DFT results

compound & space group & case & expt. & theory & result \\
\hline
LiCNi₃ & Pm-3m, No. 221 & - & - & PBE & elastic constant C12 88.65 GPa; elastic constant C44 29.54 GPa; Poisson's ratio (Hill average) 0.356; longitudinal speed of sound in a polycrystal 6.183 km/s; transverse speed of sound in a polycrystal 2.927 km/s; elastic Debye temperature 446.6 K \\
bcc iron & Im-3m, No. 229 & - & C12 146.5 GPa (bcc, extrapolated to 0 K), C44 116 GPa (α, 298 K), ordered moment 2.175 μB (α, for Fe, 300 K, spin moment), Poisson's ratio 0.29 (α, bcc), longitudinal speed of sound 6 km/s (polycrystal, Armco iron, commercial purity), transverse speed of sound 3240 m/s (293 K) & optB86b-vdW & elastic constant C12 164.1 GPa; elastic constant C44 116.0 GPa; largest spin moment on one atom 2.115 μB; Poisson's ratio (Hill average) 0.303; longitudinal speed of sound in a polycrystal 6.370 km/s; transverse speed of sound in a polycrystal 3.384 km/s \\
fcc nickel & - & - & C12 151 GPa, C44 124.7 GPa (fcc), ordered moment 0.6 μB (for Ni, reduced to saturation at 0 K), Poisson's ratio 0.31 (fcc), longitudinal speed of sound 6040 m/s, or 6.04 km/s (298 K), transverse speed of sound 2990 m/s, or 2.99 km/s & revTPSS & elastic constant C12 196.8 GPa; elastic constant C44 160.7 GPa; largest spin moment on one atom 0.673 μB; Poisson's ratio (Hill average) 0.296; longitudinal speed of sound in a polycrystal 6.483 km/s; transverse speed of sound in a polycrystal 3.489 km/s \\
TaCo3 & Pm-3m & on the lattice of TaRu3 & - & PBE & elastic constant C12 62.84 GPa; elastic constant C44 78.16 GPa; largest spin moment on one atom 0.828 μB; Poisson's ratio (Hill average) 0.240; longitudinal speed of sound in a polycrystal 3.837 km/s; transverse speed of sound in a polycrystal 2.244 km/s \\
Heusler MnNi₂In & - & on the lattice of MnCu2In & unstrained MnNi2In (Fm-3m): ordered moment 3.7 μB (for Mn, 15 K, XMCD) & PBE & elastic constant C12 88.24 GPa; elastic constant C44 57.53 GPa; largest spin moment on one atom 3.707 μB; Poisson's ratio (Hill average) 0.376 \\
RuMnCoSi & F-43m, No. 216 & - & - & PBEsol & elastic constant C12 204.2 GPa; elastic constant C44 137.0 GPa; largest spin moment on one atom 2.819 μB; Poisson's ratio (Hill average) 0.314; longitudinal speed of sound in a polycrystal 6.826 km/s; transverse speed of sound in a polycrystal 3.558 km/s \\
τ-manganese aluminum & - & - & MnAl (τ, P4/mmm): ordered moment 1.94 μB (for Mn) & r2SCAN+rVV10 & elastic constant C12 17.74 GPa; elastic constant C13 88.09 GPa; elastic constant C33 124.6 GPa; elastic constant C44 130.3 GPa; largest spin moment on one atom 2.746 μB \\
PdNi & P-3m1, No. 164 & - & - & PBE & elastic constant C12 140.9 GPa; elastic constant C13 128.9 GPa; elastic constant C33 267.7 GPa; elastic constant C44 40.15 GPa; largest spin moment on one atom 0.808 μB; Drude plasma energy (mean over directions) 5.612 eV \\